How well do first-principles methods describe HoIn (Pm-3m)?

### Volume
| source | value | notes |
|---|---|---|
| r²SCAN | 25.75 Å³/atom | calculated |
| PBEsol | 24.93 Å³/atom | calculated |
| measured | 26.88 Å³/atom | diffraction |